According to DFT-PBEsol, ZrW2 [Fd-3m] ([111] axis strained uniaxially by +1.2%) has a volume of 18 Å³ per atom. When unstrained ZrW2 (Fd-3m) is measured, the volume is 18.40 Å³/atom (diffraction). According to AM05, Hf4CN3 [Pm-3m] has a computed band gap of 0.0 eV. According to MACE-MPA-0 (machine-learned potential), Cs2HgSe [P4/mmm] (P4/mmm ordering, 33% unlike pairs) has a volume of 43 Å³ per atom. At the PBE+U level, a sheet of NiO (+2.4% uniaxial strain in its plane, at right angles to a shortest lattice vector) (remark: doubtful) shows an electron affinity of 2.6 eV. According to DFT-r2SCAN, MnCoPd3Ni3 [P-4m2] has a computed band gap of 0.0 eV. According to DFT-HSE06, α-trilithium nitride (+2% biaxial (0001) strain at constant perpendicular cell length) has a computed smallest direct gap of 2.120 eV. According to r2SCAN+D3(BJ), wurtzite AlN [P63mc] (+0.75% biaxial strain in the (0001) plane) has a lowest optical phonon at the zone centre (negative if imaginary) of 252.2 cm⁻¹, a mean electronic relative permittivity of 4.202, a long-wavelength refractive index (mean over directions) of 2.050 and a birefringence (extraordinary less ordinary index) of 0.044. Experiment gives unstrained AlN (P63mc) an electronic permittivity of 4.6 and a refractive index of 2.15 (at 413.3 nm). According to SevenNet-0 (machine-learned potential), CdTaO3 [Pm-3m] has a longitudinal speed of sound in a polycrystal of 5.195 km/s, a transverse speed of sound in a polycrystal of 2.313 km/s and an elastic Debye temperature of 330.7 K.